DFT results

- SnZrNb2S8 [P3m1], +0.8% biaxial strain in the (0001) plane: LDA near-Fermi-level density of states (DOS, window half-width ≈ 0.4 eV) 0.356 states/eV per atom
- wurtzite ZnTe [P63mc]: PET-OMat-S (machine-learned potential) mean atomic volume 29.6 A^3/atom [expt.: volume = 27.59 Å³/atom (diffraction)]
- Ba3HfZr2O9 [Cmmm]: PBEsol+U average electron effective mass 0.47 m_0
- TaV2MoCN3 [P3m1]: r2SCAN+rVV10 (remark: doubtful: it includes the strain energy of another functional's geometry) formation energy -0.88 eV per atom
- K2NiF4-type strontium orthostannate [I4/mmm], +0.8% biaxial strain in the (110) plane: PET-OMAD-S (machine-learned potential) mean atomic volume 14.9 A^3/atom
- SrScB4C4 [P4/m], -3% uniaxial strain along [110]: PBEsol lattice parameter c 3.592 Å, calculated density 3.697 g cm⁻³, mean nearest-neighbour distance 1.733 Å, d_min(Sc–first shell) 2.595 Å, longest Sc–X distance (X = first-shell neighbor) 2.744 Å, average transverse strain 0.725 %
- ScCu2InO4 [P-3m1], -1% biaxial strain in the (0001) plane: GW (G0W0 from PBE) calculated direct gap E_g,dir 2.279 eV
- BaFeSTe [Pmm2]: PET-OMat-S (machine-learned potential) (remark: doubtful: it relaxed to a cell whose proportions differ from the given one's by over 8%) formation energy -0.86 eV per atom
- Ta2WRu [P4/mmm], -3% uniaxial strain along [110]: PET-OMat-S (machine-learned potential) lowest zone-center optical phonon frequency (negative if imaginary) 97.90 cm-1
- TaWMoN3 [R3], +0.75% biaxial strain in the (0001) plane: optB88-vdW near-Fermi-level density of states (DOS, window half-width ≈ 0.2 eV) 0.521 states/eV per atom, E_strained − E_unstrained 2.315 meV/atom, avg. in-plane stress (+ = tension) 4.804 GPa
- ScAu2NiO4 [P-3m1]: MACE-MPA-0 (machine-learned potential) (remark: not the ground state) bulk modulus B_0 115 GPa
- Mg5Zn3O8 [R3m]: r2SCAN (remark: doubtful: it includes the strain energy of another functional's geometry) formation energy -2.43 eV per atom
- PtPdNi2Si4 [Pm], -1.2% biaxial strain in the (010) plane: r2SCAN near-Fermi-level density of states (DOS, window half-width ≈ 0.2 eV) 0.307 states/eV per atom
- YCoGa5 [P4/mmm], at 3 GPa: PBE a 4.182 Å, lattice parameter c 6.764 Å, calculated density 6.969 g cm⁻³, mean nearest-neighbour distance 2.596 Å, d_min(Co–first shell) 2.452 Å, longest Co–X distance (X = first-shell neighbor) 2.452 Å [expt.: YCoGa5 (HoCoGa5-type tetragonal, P4/mmm) at ambient pressure: a = 4.213, c = 6.793 Å (single crystal, 296 K, single-crystal X-ray diffraction)]
- Bi4Sb2Te9 [C2/m], -4.5% uniaxial strain along [010], other dimensions held: PBE+D3(BJ) uniaxial stress σ (positive in tension) -3.956 GPa
- VZr [Pm-3m], +2.4% uniaxial strain along [001]: PBE magnetic moment per atom 0.00 Bohr magnetons per atom
- HfTiO4 [Cm], +1% uniaxial strain along [010]: PBE mean atomic volume 13.7 A^3/atom
- Cr2FeAs12 [P21/c]: PBE mean atomic volume 19.5 A^3/atom
- Zr2GeSiO8 [I-4], -1% biaxial strain in the (100) plane: rigid-ion Morse (force field) E_strained − E_unstrained 2.989 meV/atom, avg. in-plane stress (+ = tension) -4.775 GPa
- W3Mo2N5 [Amm2], -0.8% biaxial strain in the (100) plane: PBEsol (remark: doubtful) E_strained − E_unstrained 3.244 meV/atom
- Li2NbPO6 [R3]: LDA average electron effective mass 1.86 m_0
- Ru4Ge3Sn [R3], +2.4% biaxial strain in the (0001) plane, other dimensions held: vdW-DF-cx E_strained − E_unstrained 20.94 meV/atom, avg. in-plane stress (+ = tension) 8.559 GPa
- MgMn2Cu13Sn11 [C2]: PBE max. atomic spin moment m_s 2.830 μ_B
- SnSSe [Cm], -1% biaxial strain in the (001) plane: PBE+D3(BJ) (remark: doubtful: the k-points may have missed a band edge, or a crossing of bands) calculated bandgap 0.62 eV [expt.: SnSSe (alloy, P-3m1): band gap = 1.59 eV (nanostructure, diffuse reflectance)]